Computed values

trigonal BaSrAg2As2 [P-3m1]; DFT-HSE06; calculated bandgap energy 0.47 eV
monoclinic AuAs3O8 [C2/m]; DFT-HSE06 (remark: doubtful); mh* (harmonic average over directions) 5.187 mₑ
Cs6AgAu3I2 [I4mm]; DFT-PBEsol; volume per atom 40.1 A^3/atom
tetragonal AgIn2BiS2 [I-4m2]; PET-MAD-S 1.6 (machine-learned potential) (remark: metallic, and in good metals electrons carry most of the heat; the lattice part leaves out scattering by electrons, so may be too high); wavenumber of the lowest-lying optical phonon at the Brillouin zone centre (negative if imaginary) 29.22 cm^-1; lattice thermal conductivity at 300 K, averaged over x, y and z 0.704 W/m·K; in-plane (⊥ c) lattice thermal conductivity at 300 K 0.861 W/m·K; isotropic average of the lattice thermal conductivity tensor at 300 K in the absence of isotopic disorder 0.705 W/m·K
tetragonal PtAu2Zn3 [P4/mmm]; optPBE-vdW; density of states N(E) averaged over approximately EF ± 0.2 eV 0.314 states/eV per atom
RaAlInTe4 [I222], -1.2% uniaxial strain along [100]; HSEsol; calculated minimum vertical band gap 2.180 eV
cubic Ti3Ge [Pm-3m]; HISS; density of states N(E) averaged over approximately EF ± 0.2 eV 0.662 states/eV per atom; GH 75.48 GPa; Young's modulus E in the Hill approximation 192.1 GPa; single-crystal elastic constant C11 193.8 GPa; single-crystal elastic constant C12 113.4 GPa; single-crystal elastic constant C13 114.8 GPa
orthorhombic ordered ZnS0.4Se0.6 [Imm2], +2.4% uniaxial strain along [010]; DFT-r2SCAN; static relative permittivity 9.3
SnSi3 [P-4m2]; DFT-PBEsol; wavenumber of the lowest-lying optical phonon at the Brillouin zone centre (negative if imaginary) 91.38 cm^-1; lattice thermal conductivity at 300 K, averaged over x, y and z 49.66 W/m·K; in-plane (⊥ c) lattice thermal conductivity at 300 K 54.72 W/m·K; isotropic average of the lattice thermal conductivity tensor at 300 K in the absence of isotopic disorder 55.26 W/m·K
calcite (CaCO3); DFT-r2SCAN; volume per atom 12.3 A^3/atom; vs observed: volume 12.29 Å³/atom (298 K, diffraction)
hexagonal SrNiO3 [P6_3mc]; DFT-HSE06 (remark: without LO-TO splitting); highest-frequency Γ mode without LO–TO splitting 694 cm^-1
tetragonal LaMg6Al2 [P4/mmm]; DFT-PBEsol; ΔHf -0.13 eV per atom